Calculated properties

We ran DFT-PBEsol on Hg$_2$Zn$_2$S$_3$Se (space group Pm) (on the lattice of Cd2Zn2S3Se) (remark: doubtful: the gap is so narrow that the bands may be crossed or inverted) and found that its theoretical band gap is 0.0 eV.
We ran SCAN on NiAs-type VP and found that its density of states within about 0.2 eV of the Fermi level is 0.556 states/eV per atom and its mean Fermi velocity is 2.669 10⁵ m/s.
We ran PET-OMat-S (machine-learned potential) on In$_2$GaAs$_3$ (space group I$\bar{4}$m2) and found that its lowest optical phonon at the zone centre (negative if imaginary) is 50.79 cm⁻¹.
We ran DFT-PBEsol on AlB$_5$N$_6$ (space group R3) (at 2 GPa) and found that its theoretical band gap is 5.0 eV.
When wurtzite SiC (+1.5% biaxial strain in the (0001) plane) is calculated with GW (G0W0 from PBE), the theoretical band gap is 3.2 eV. Experiment gives unstrained SiC (2H, P63mc) a band gap of 3.2 eV.
When TiNbAl$_6$ (space group C2/m) is calculated with DFT-PBEsol, the shortest distance from Al to its first shell of neighbours is 2.688 Å and the longest distance from Al to its first shell of neighbours is 2.894 Å.
We ran GW (G0W0 from LDA) on rock-salt AgBr (space group Fm$\bar{3}$m) and found that its theoretical smallest direct gap is 3.925 eV. As measured, AgBr (phase not stated) has a smallest direct gap of 4.44 eV (4.2 K, exciton peak plus binding energy, optical absorption).
We ran DFT-PBE on Li2ZnSnSe4 (space group I-4) (+2% biaxial strain in the (001) plane, other dimensions held) and found that its mean distance to the nearest neighbour is 2.545 Å, its shortest distance from Sn to its first shell of neighbours is 2.586 Å and its longest distance from Sn to its first shell of neighbours is 2.586 Å.
We ran vdW-DF-cx on ZrTa$_2$ (space group Fd$\bar{3}$m) (remark: without LO-TO splitting) and found that its highest zone-center phonon frequency is 226 cm⁻¹.
We ran AM05 on Co$_5$Ni$_3$Ge$_4$ (space group Pmm2) and found that its density of states within about 0.4 eV of the Fermi level is 0.887 states/eV per atom, its spin polarisation near the Fermi level is -8.08 % and its largest spin moment on one atom is 0.207 μB.
We ran HSE06@PBE on Mg$_4$SnSiO$_8$ (space group P2/m) (at 3 GPa) and found that its theoretical smallest direct gap is 5.270 eV.
We ran SevenNet-l3i5 (machine-learned potential) on HfWO$_4$ (space group Cmmm) (remark: doubtful: it relaxed to a cell whose proportions differ from the given one's by over 8%; without LO-TO splitting) and found that its highest zone-center phonon frequency is 713 cm⁻¹.
We ran MACE-MPA-0 (machine-learned potential) on MgHg$_2$O$_3$ (space group Cmc2$_1$) and found that its shear modulus (Hill average) is 21.70 GPa, its Young's modulus (Hill average) is 60.57 GPa, its Poisson's ratio (Hill average) is 0.396, its longitudinal speed of sound in a polycrystal is 3.929 km/s, its transverse speed of sound in a polycrystal is 1.633 km/s and its elastic Debye temperature is 217.8 K.
When AlBN$_2$ (space group P3m1) (at 16 GPa) is calculated with DFT-PBEsol, the lattice constant a is 2.791 Å, the lattice constant c is 4.601 Å, the density is 3.520 g/cm³, the mean distance to the nearest neighbour is 1.615 Å, the shortest distance from Al to its first shell of neighbours is 1.772 Å and the longest distance from Al to its first shell of neighbours is 1.856 Å.
We ran DFT-r2SCAN on BaFe$_2$SnO$_6$ (space group P4/mmm) and found that its net magnetic moment is 0.8 μB per atom.
When HAlO$_2$ (space group Pmn2$_1$) is calculated with PBEsol+D3(BJ), the energy relative to the Pnma structure is 12.80 meV/atom.
When SbGaPAs (space group R3m) is calculated with PET-MAD-S 1.6 (machine-learned potential), the volume is 28 Å³ per atom.
When SnReS$_2$Se$_2$ (space group P2/m) is calculated with rev-vdW-DF2, the volume is 22 Å³ per atom.
When an atomically thin sheet of GeSe (+2% uniaxial strain in its plane, at right angles to a shortest lattice vector, other dimensions held) is calculated with DFT-PBEsol, the ionization potential is 4.4 eV.
We ran rev-vdW-DF2 on PtPdSe$_4$ (space group P2$_1$/c) (-2% uniaxial strain along [001]) and found that its longest distance from Pt to its first shell of neighbours is 2.469 Å and its mean transverse strain is 0.724 %.
When an atomically thin sheet of MoO$_3$ (+2% biaxial strain in its plane) is calculated with DFT-r2SCAN, the electron affinity is 6.5 eV.
When CuAu-ordered Ga$_2$AsSb is calculated with SevenNet-l3i5 (machine-learned potential), the bulk modulus is 48 GPa.
We ran DFT-PBEsol on an atomically thin sheet of Mg$_2$PBr (remark: doubtful) and found that its electron affinity is 3.7 eV.
We ran DFT-PBE on B27 TiSi (at 20 GPa) and found that its lattice constant a is 6.247 Å, its lattice constant b is 3.532 Å, its lattice constant c is 4.844 Å, its density is 4.721 g/cm³, its mean distance to the nearest neighbour is 2.403 Å and its shortest distance from Si to its first shell of neighbours is 2.330 Å. In the lab, TiSi (Pnma) shows a = 6.55, b = 3.64, c = 4.99 Å (published cell of synthetic TiSi, on the paper's own axes). In the lab, TiSi (orthorhombic, Pnma) at ambient pressure shows a density of 4.32 g/cm³ (theoretical density).
When Li8WO6 (space group R-3) (-1.5% biaxial strain in the (0001) plane) is calculated with DFT-PBEsol, the volume is 8 Å³ per atom.
When Sr2IrNiO6 (space group I4/m) (at 16 GPa) is calculated with optB88-vdW, the density of states at the Fermi level is 0.593 states/eV per atom, the spin polarisation near the Fermi level is 4.52 % and the largest spin moment on one atom is 1.235 μB.
When AlIn$_3$P$_4$ (space group P$\bar{4}$3m) (-1% uniaxial strain along [110]) is calculated with DFT-PBEsol, the hole mass (harmonic mean over directions) is 0.243 m_e, the energy relative to the unstrained cell is 0.719 meV/atom and the uniaxial stress, positive in tension is -0.960 GPa.
We ran PET-OMat-S (machine-learned potential) on an atomically thin sheet of BiSbSeTe$_2$ (+1.5% biaxial strain in its plane) (remark: without LO-TO splitting) and found that its highest zone-center phonon frequency is 167 cm⁻¹.
We ran rVV10 on WMoO$_6$ (space group Pmc2$_1$) (+1% uniaxial strain along [010]) and found that its theoretical smallest direct gap is 2.547 eV.
We ran DFT-PBEsol on rock-salt LaAs (space group Fm-3m) and found that its volume is 29 Å³ per atom. Experimentally, LaAs (Fm-3m) has a volume of 28.72 Å³/atom (diffraction).
When Ir3NiGeSi3 (space group Pm) is calculated with SevenNet-l3i5 (machine-learned potential), the formation energy is -0.6 eV per atom.
When KAlNb$_2$O$_6$ (space group I$\bar{4}$2m) is calculated with SevenNet-0 (machine-learned potential), the volume is 12 Å³ per atom.